TiV2NbO8 [Pm], +3% uniaxial strain along [001], other dimensions held
functional: PET-OMat-S (machine-learned potential)
remark: doubtful: it relaxed to a cell whose proportions differ from the given one's by over 8%
strain energy per atom: 5.248 meV/atom
σ (uniaxial, tension positive): 3.060 GPa

CaZrO2I2 [P4mm]
functional: SevenNet-0+D3(BJ) (machine-learned potential)
V/N: 21.7 Å3/atom

PdSi [Pm-3m]
functional: PBEsol
density: 8.099 g/cm3
mean nearest-neighbour (NN) spacing: 2.617 Å
a-axis lattice constant: 3.021 Å
Pd-site bond length averaged over the 8 nearest neighbours: 2.617 Å
measured: PdSi (Pnma): density 7.69 g/cm³

ZrTi3Si2Ge2 [Pmmm]
functional: PBE
calculated bandgap energy: 0.00 eV

InGaAl2N4 [Pm], +1.5% shear strain between [001] and [010]
functional: PET-OMat-S (machine-learned potential)
strain energy per atom: 0.781 meV/atom
shear stress component: 1.394 GPa

ordered BeSe0.25S0.75 [P-43m]
functional: HSE06@PBE
calculated min. direct gap: 3.531 eV

ScGaP2O8 [P-4], +2% biaxial strain in the (001) plane, other dimensions held
functional: PBEsol
mean nearest-neighbour (NN) spacing: 1.599 Å
minimum first-shell distance around Sc: 1.954 Å
distance from Sc to its farthest first-shell neighbor: 1.954 Å

Ga2NP [R-3m]
functional: PBE
electronic DOS in a window of about ±0.2 eV centered on the Fermi energy: 0.269 states/eV per atom
mean Fermi speed: 8.820 10⁵ m/s

Ag3BO3 [R-3c], +0.75% biaxial strain in the (0001) plane
functional: PET-OMAD-S (machine-learned potential)
remark: doubtful: it relaxed to a cell whose proportions differ from the given one's by over 8%
V/N: 13.1 Å3/atom
measured: unstrained Ag3BO3 (R-3c): volume 13.59 Å³/atom (diffraction)

wurtzite InP
functional: GFN1-xTB (tight binding)
VRH shear modulus G: 25.06 GPa
polycrystalline Young's modulus (Hill): 66.94 GPa
single-crystal elastic constant C11: 102.3 GPa
single-crystal elastic constant C12: 53.15 GPa
single-crystal elastic constant C13: 43.23 GPa
single-crystal elastic constant C33: 126.8 GPa
measured: InP (F-43m): shear modulus 34.3 GPa (isotropic average of measured elastic constants), Young's modulus 95 GPa (polycrystal)

As2Se3, two-dimensional crystal, -0.8% uniaxial strain along a shortest lattice vector
functional: PBEsol
remark: without LO-TO splitting
ω_max(Γ): 289 cm^-1

Nb2AsP [Cc], +0.8% biaxial strain in the (001) plane
functional: r2SCAN
V/N: 16.9 Å3/atom